DFT results

## Nb3ZrSi2Sn2 (space group P-6m2)
PBEsol results
average volume per atom: 19 A^3/atom

## CaNiSi2 (space group P6_3/mmc), +2% uniaxial strain parallel to [0001]
PBEsol results
average volume per atom: 17 A^3/atom

## Pt3Al (space group Pm-3m), +1% biaxial strain in the (111) plane
r²SCAN results
average volume per atom: 15 A^3/atom

## C10H6Te2 (space group P-1), P = 0.5 GPa
HSE06+D3 results
average volume per atom: 13 A^3/atom
lab value: C10H6Te2 (P-1) at ambient pressure: volume = 13.11 Å³/atom (298 K, diffraction)

## MgMnRu4Ga2 (space group P4/mmm)
r2SCAN+rVV10 results
remark: doubtful
average volume per atom: 14 A^3/atom

## CrCoPt2 (space group P4/mmm), +1.5% biaxial strain in the (001) plane
HSE06 results
remark: doubtful: the cells may be in different spin or electronic states, so their differences needn't come from the stated change
average volume per atom: 15 A^3/atom
lab value: unstrained CrCoPt2 (P4/mmm): volume = 13.66 Å³/atom (diffraction)

## Ge3SiC6 (space group R3m)
r2SCAN+rVV10 results
average volume per atom: 11 A^3/atom

## CoPdSi4 (space group R-3m)
SCAN+rVV10 results
average volume per atom: 14 A^3/atom

## Cu4In3Sn3Sb2 (space group R3m)
HSE06 results
average volume per atom: 22 A^3/atom

## Sc8AsP3S4 (space group R-3m)
PET-OMAD-S (machine-learned potential) results
average volume per atom: 18 A^3/atom

## Cr8Co (space group I4/mmm), (001)-plane biaxial strain: +1.5%
MEAM (force field) results
average volume per atom: 12 A^3/atom

## NbCrMo2C2N2 (space group P-3m1)
PBEsol results
average volume per atom: 10 A^3/atom

## BeCd3SeTe3 (space group Amm2)
MACE-MPA-0+D3(BJ) (machine-learned potential) results
average volume per atom: 30 A^3/atom

## TaS2 (space group R-3m), +2% uniaxial strain along [0001]
r2SCAN+D3(BJ) results
average volume per atom: 20 A^3/atom
lab value: unstrained TaS2 (Fmm2): volume = 35.06 Å³/atom (diffraction)

## HfZrTi2N4 (space group R3m)
MACE-MPA-0 (machine-learned potential) results
average volume per atom: 11 A^3/atom

## CoCu5 (space group Cmmm), P = 5 GPa
AM05 results
average volume per atom: 11 A^3/atom

## Sr2NbO4 (space group I4/mmm)
SCAN+rVV10 results
average volume per atom: 14 A^3/atom

## TiSnPtS6 (space group P-31c)
SCAN+rVV10 results
average volume per atom: 21 A^3/atom

## HfScRu (space group Pmmm)
PBEsol results
average volume per atom: 18 A^3/atom

## Nb4Al3 (space group I4/mmm)
r²SCAN results
average volume per atom: 17 A^3/atom

## CaMnAu2 (space group Fm-3m)
WC results
average volume per atom: 19 A^3/atom

## Sc2GaSb (space group Cmcm)
r²SCAN results
average volume per atom: 23 A^3/atom

## WFe3Ni4 (space group I4/mmm), at 2 GPa
EAM (force field) results
average volume per atom: 11 A^3/atom

## AlNi2Cu5 (space group C2/m), P = 5 GPa
PBEsol results
average volume per atom: 11 A^3/atom

## FeCoMn (space group Pnma), -1% uniaxial strain along [010]
r²SCAN results
average volume per atom: 10 A^3/atom

## Mg2La3AlO8 (space group Amm2)
PBEsol results
average volume per atom: 13 A^3/atom

## Nb4B2GeSe (space group P-6m2)
r²SCAN results
average volume per atom: 15 A^3/atom

## Nb2CN (space group P-3m1)
LDA results
average volume per atom: 11 A^3/atom

## SbS2 (space group C2/m)
rev-vdW-DF2 results
average volume per atom: 25 A^3/atom

## Kr (space group Im-3m)
PET-OMat-S+D3(BJ) (machine-learned potential) results
average volume per atom: 52 A^3/atom

## TiNi5 (space group C2/m)
HSEsol results
average volume per atom: 11 A^3/atom

## Cd2La3YO8 (space group Amm2)
MACE-MPA-0 (machine-learned potential) results
average volume per atom: 16 A^3/atom